| crystal | symmetry | case | functional | remark | result | observed |
|---|---|---|---|---|---|---|
| SrCaZnTeO6 | Cm, #8 | - | HSE06 hybrid DFT | - | E_form -2.0 eV/atom | - |
| Cu2CdSnSSe3 | Cm, #8 | - | AM05 | - | computed E_gap 0.0 eV | - |
| Ti2MoZn | Fm-3m, #225 | - | GGA-PBEsol | - | E_form -0.2 eV/atom | - |
| GaAlAsN | R3m, #160 | - | GGA-PBEsol | - | volume 16 A^3/atom | - |
| Ni2SnO4 | Fd-3m, #227 | - | GGA-PBEsol | not the ground state | computed E_gap 0.0 eV | - |
| LiNbO3-type MgTiO3 | R3c, #161 | -1.5% uniaxial strain parallel to [0001] | GGA-PBEsol | - | volume 10 A^3/atom | unstrained MgTiO3 (R-3): volume = 10.25 Å³/atom (diffraction) |
| Cu2MgGeTe4 | I-4, #82 | - | HSE06 hybrid DFT | - | computed lowest direct band-gap energy E_dir 0.967 eV; mh* (harmonic average over directions) 0.223 m_0 | - |
| CaMgAu2 | P4/mmm | - | DFT-LDA | - | density of states N(E) averaged over approximately EF ± 0.2 eV 0.400 states/eV per atom; ⟨vF⟩ 8.250 10⁵ m/s | - |
| GaSiO3 | P-31m, #162 | - | BEEF-vdW | - | B0 139 GPa | - |
| K2OsO2Br4 | I4/mmm | - | RS-DDH | - | computed E_gap 4.4 eV | - |
| Li2LaYSe4 | P2/m, #10 | - | r²SCAN+D3(BJ) | doubtful: it includes the strain energy of another functional's geometry | E_form -2.0 eV/atom | - |
| Fe6Co3SiGe2 | C2/m, #12 | - | PET-OMat-S (machine-learned potential) | - | volume 12 A^3/atom | - |
| CdSbP | C2 | - | MACE-MPA-0 (machine-learned potential) | - | softest optical mode frequency at q = 0 (negative if unstable) 36.30 1/cm | - |
| Pt2NiPdSi2 | P-4m2 | - | WC | - | density of states N(E) averaged over approximately EF ± 0.4 eV 0.196 states/eV per atom | - |
| MgAg2Sn | P4/mmm, #123 | - | SevenNet-l3i5 (machine-learned potential) | - | softest optical mode frequency at q = 0 (negative if unstable) 36.57 1/cm | - |
| Sc3Ir2In | P4/mmm, #123 | - | DFT-LDA | - | E_form -0.9 eV/atom | - |
| antiperovskite La3InO | Pm-3m, #221 | - | SevenNet-l3i5 (machine-learned potential) | - | softest optical mode frequency at q = 0 (negative if unstable) 29.58 1/cm | - |
| Ta3W2Nb | P4/mmm, #123 | - | r2SCAN meta-GGA | - | mass per unit volume 16.14 g/cm³; ⟨dNN⟩ 2.797 Å; a-axis lattice constant 3.242 Å; unit-cell parameter c 9.822 Å; ⟨d⟩ from the Nb site to its 8 NNs 2.865 Å | - |
| Si3C | C2/m | -0.75% biaxial strain in the (001) plane | GGA-PBEsol | without LO-TO splitting | highest phonon wavenumber at q = 0 (without LO–TO splitting) 728 1/cm | - |
| Sc2RhZn | P4/mmm, #123 | - | SCAN | doubtful | ⟨vF⟩ 3.976 10⁵ m/s | - |
| ScCuTe2 | P-42_1m, #113 | - | HSE06 hybrid DFT | - | softest optical mode frequency at q = 0 (negative if unstable) 49.56 1/cm | - |
| Cs2CaCd2S4 | C2/m, #12 | +2.4% uniaxial strain parallel to [100] | MACE-MPA-0 (machine-learned potential) | - | elastic strain energy 1.814 meV per atom; uniaxial stress (tension positive) 0.779 GPa | - |
| LaHgBiO | P4/nmm | - | r2SCAN meta-GGA | - | mass per unit volume 9.674 g/cm³; ⟨dNN⟩ 2.729 Å; a-axis lattice constant 4.396 Å; unit-cell parameter c 10.03 Å; ⟨d⟩ from the Bi site to its 4 NNs 3.008 Å | - |
| alpha-Pt2Si | - | +2% uniaxial strain parallel to [001] | r2SCAN meta-GGA | - | a-axis lattice constant 3.920 Å; unit-cell parameter c 6.079 Å; mass per unit volume 14.87 g/cm³; ⟨dNN⟩ 2.480 Å; smallest first-neighbour distance of platinum 2.480 Å; longest Pt–X distance (X = first-shell neighbor) 3.040 Å | unstrained Pt2Si (tetragonal, I4/mmm): a = 3.933, c = 5.91 Å; unstrained Pt2Si (α, ZrH2 type, I4/mmm): density = 15.196 g/cm³ (at 34 at.% Si, X-ray density) |